DFT results

Compound	Space group	System	Theory	Remark	Result	experiment
monoclinic Ti₂Si₂N₄SO	Cm	-	SevenNet-0+D3(BJ) (machine-learned potential)	-	incompressibility 96 GPa	-
monoclinic ordered Sc₀.₈In₀.₂N	C2/m	substitutional O on the N site (O_N) (next to 6 Sc), 1 out of 15	MACE-MPA-0 (machine-learned potential)	-	energy of substitution -3.1 eV	-
Fe4CoNi2	R-3m	-	GGA-PBE	-	unit cell dimension a 4.035 Å; unit-cell edge length c 17.18 Å; crystal density 8.222 g/cm³; mean NN distance 2.426 Å; minimum nearest-neighbour distance 2.410 Å	-
rock-salt InN	Fm-3m	neutral N vacancy, 32-atom cell, N-rich	r2SCAN meta-GGA	doubtful	energy of formation 2.2 eV	-
famatinite Cu3SbS4	I-42m	-	GGA-PBEsol	-	DOS within ~0.4 eV of E_F 0.320 states/eV per atom	-
MoC (molybdenum monocarbide)	-	(10-10) film, approximately 10 Å thick, with As on the outermost C sites	DFT-LDA	-	DOS within ~0.2 eV of E_F 0.596 states/eV per atom	-
tetragonal LiSrAl₂InP₄	P4̄2m	-	HSE06@PBE	-	calculated E_g 1.7 eV	-
monoclinic LiAsSe₂	C2/m	(110) facet, 5.4 Å slab	HSE06@PBE	-	calculated E_g (direct) 0.551 eV	bulk LiAsSe2 (Cc): band gap 1.06 eV (powder)
δ′-NbN	P63/mmc	(10-10) surface, 7.7 Å film	GGA-PBE	-	DOS within ~0.2 eV of E_F 0.451 states/eV per atom	-
K2CdSe2O6	R-3m	Sr substituting for K, 25% Sr	GGA-PBEsol	-	unit cell dimension a 5.750 Å; unit-cell edge length c 18.74 Å; average nearest-neighbor distance at the 9-coordinate dopant site 2.865 Å; volume change per atom 0.732 %	-
Si2CGe	R3m	(11-20) surface, 3.5 Å film	PET-OMat-S (machine-learned potential)	-	γ_surf 0.5 J/m²	-
tetragonal diiron boride	-	(101) facet, 8.0 Å slab	GGA-PBE	-	work function φ 3.9 eV	Fe2B (I4/mcm): work function 3.3 eV
L10 TiGa	P4/mmm	(101) surface, 9.1 Å film	SCAN	-	work function φ 4.4 eV	-
Ti4C3N	R-3m	S substituting for N, 1 in 4	r2SCAN meta-GGA	-	energy of substitution 2.2 eV	-
rhombohedral Cd₂AsPSe₆	R3	-	rVV10	-	calculated E_g 0.7 eV	-
tetragonal BaSrTa₂O₆	P4/mmm	substitutional N on the O site (N_O) (site 1 of 3), 1 out of 24	r2SCAN meta-GGA	-	unit cell dimension a 4.054 Å; unit-cell edge length c 8.161 Å; average nearest-neighbor distance at the 2-coordinate dopant site 1.952 Å; volume change per atom 0.107 %	-
tetragonal WMoGeSi₃	P4mm	substitutional Nb on the Mo site (Nb_Mo), 1 out of 4	r2SCAN meta-GGA	-	DOS within ~0.4 eV of E_F 0.178 states/eV per atom	-
Sc3Al2N5	C2/m	-	SevenNet-0 (machine-learned potential)	-	incompressibility 248 GPa	-
monoclinic Ga₈TeSSe₆	Cm	-	DFT-LDA	doubtful: it includes the strain energy of another functional's geometry	formation enthalpy -0.5 eV/atom	-
cubic Mo₆PtAl	Pm3̄	neutral Mo monovacancy (V_Mo), 32-atom supercell, referenced to the pure elements	GGA-PBEsol	-	energy of formation 3.2 eV	-
trigonal Ge₃SSeTe	P3m1	-	r2SCAN+rVV10	-	electron band mass 0.28 m₀	-
YIrCoSi2	I-4m2	(100) surface, 7.9 Å film	GGA-PBE	-	work function φ 4.3 eV	-
rhombohedral YGaO₃	R3c	-	GGA-PBEsol	-	electron band mass 0.45 m₀	-
SbPO4	P21/m	sheet, 1 layer	HSE06@PBE	-	VBM depth below vacuum 7.6 eV	-
ScCdInO4	R3m	(11-20) surface, 5.2 Å film	GGA-PBE	-	electron affinity χ 4.1 eV	-
Ni8Ag2Cu2SnSb3	I4/mmm	-	GGA-PBE	-	calculated E_g 0.0 eV	-
rhombohedral antimony	R3̄m	(0001) facet, 7.4 Å slab	GGA-PBE	-	work function φ 4.4 eV	Sb (rhombohedral, R-3m): work function 4.6 eV
hexagonal TaMoSe₄	P6̄m2	substitutional As on the Se site (As_Se) (next to 3 Mo), 1 out of 16	GGA-PBEsol	doubtful: it includes the strain energy of another functional's geometry	energy of substitution 1.4 eV	-
monoclinic Li₂VO₂	C2/m	neutral Li monovacancy (v_Li), 30-atom supercell, referenced to the pure elements	GGA-PBEsol	doubtful: the cells may differ in a second way, such as a distortion that only some of them made, so their differences needn't come from the stated change	energy of formation -0.6 eV	-
monoclinic HfO2	P21/c	(010) surface, 10.3 Å film	GGA-PBE	-	electron affinity χ 1.7 eV	HfO2 (phase not stated): electron affinity 2.7 eV
4H-CdI2	P63mc	sheet, 1 layer	DFT-LDA	-	VBM depth below vacuum 6.4 eV	-
tetragonal InBi (indium bismuthide)	P4/nmm	(100) facet, 7.3 Å slab	GGA-PBE	-	work function φ 4.0 eV	-